First-principles data

Task: estimate the GGA-PBEsol result for As2Ni2Sr (No. 139).
Answer: atomic volume 17.2 Å³/atom

Task: estimate the r²SCAN result for IrPd (No. 123).
Answer: atomic volume 14.5 Å³/atom

Q: What does GGA-PBE give for Heusler GeLiPd2?
A: The atomic volume is 14.1 Å³/atom.

Q: What does PET-OMat-S (machine-learned potential) give for potassium telluride (K2Te) (No. 225)?
A: The atomic volume is 46.5 Å³/atom.
Experiment gives it a volume of 46.50 Å³/atom (diffraction).

Q: What does GGA-PBEsol give for HfMoSi (No. 156)?
A: The atomic volume is 17.3 Å³/atom.

Q: What does LDA give for rocksalt rubidium fluoride (No. 225) (at 1 GPa)?
A: The atomic volume is 20.0 Å³/atom.
Experimentally, RbF (Fm-3m) at ambient pressure has a volume of 22.43 Å³/atom (diffraction).

Q: What does GGA-PBEsol give for CaF2 (Fm-3m) (at 8 GPa)?
A: The atomic volume is 12.3 Å³/atom.
In experiments on CaF2 (Fm-3m) at ambient pressure, the volume is 13.59 Å³/atom (diffraction).

Q: What does PET-OMat-S (machine-learned potential) give for HfN2Zr (No. 160)?
A: The atomic volume is 15.1 Å³/atom.

Task: estimate the GGA-PBEsol result for ZnGeN2 (R-3m) (-0.5% biaxial strain in the (0001) plane).
Answer: atomic volume 9.4 Å³/atom
When unstrained ZnGeN2 (Pna21) is measured, the volume is 11.40 Å³/atom (diffraction).

Task: estimate the revPBE result for Nb (Im-3m).
Answer: atomic volume 18.4 Å³/atom
As measured, Nb (Im-3m) has a volume of 17.98 Å³/atom (diffraction).

Task: estimate the GGA-PBE result for Ti3Pt (Pm-3n).
Answer: atomic volume 16.1 Å³/atom
In the lab, Ti3Pt (Pm-3n) shows a volume of 15.91 Å³/atom (diffraction).

Q: What does PET-MAD-S 1.6 (machine-learned potential) give for zincblende gallium antimonide (-2% biaxial strain in the (001) plane)?
A: The atomic volume is 28.3 Å³/atom.

Task: estimate the GGA-PBEsol result for B2LaRu3 (No. 191).
Answer: atomic volume 13.3 Å³/atom
Experimentally, B2LaRu3 (P6/mmm) has a volume of 13.63 Å³/atom (diffraction).

Q: What does PET-OMAD-S (machine-learned potential) give for rocksalt barium oxide?
A: The atomic volume is 20.9 Å³/atom.

Q: What does GGA-PBEsol give for zinc-blende GaN (F-43m)?
A: The atomic volume is 11.4 Å³/atom.
As measured, GaN (P63mc) has a volume of 11.52 Å³/atom (diffraction).

Q: What does GGA-PBEsol give for AlMoRu2 (No. 225)?
A: The atomic volume is 13.9 Å³/atom.

Q: What does PBE+D3 give for dolomite-type CdMgC2O6 (R-3)?
A: The atomic volume is 10.8 Å³/atom.
Experimentally, it has a volume of 10.30 Å³/atom (diffraction).

Task: estimate the GGA-PBEsol result for MoW7 (No. 229).
Answer: atomic volume 15.6 Å³/atom

Q: What does GGA-PBEsol give for ClF3Li4 (No. 221)?
A: The atomic volume is 10.5 Å³/atom.

Task: estimate the SevenNet-0 (machine-learned potential) result for α-yttrium dicarbide (at 12 GPa).
Answer: atomic volume 12.8 Å³/atom
When YC2 (I4/mmm) at ambient pressure is measured, the volume is 13.95 Å³/atom (diffraction).

Task: estimate the GGA-PBEsol result for AlGaPSb (No. 25).
Answer: atomic volume 24.3 Å³/atom

Task: estimate the PET-OMat-S (machine-learned potential) result for AlB2-type ZrB2 (P6/mmm) (-1.6% biaxial strain in the (11-20) plane).
Answer: atomic volume 10.0 Å³/atom
In the lab, unstrained ZrB2 (P6/mmm) shows a volume of 10.18 Å³/atom (diffraction).

Task: estimate the GGA-PBE result for O4SiSn (No. 65).
Answer: atomic volume 10.3 Å³/atom

Task: estimate the GGA-PBEsol result for L10 AuCu.
Answer: atomic volume 14.2 Å³/atom
In the lab, AuCu (P4/mmm) shows a volume of 14.39 Å³/atom (diffraction).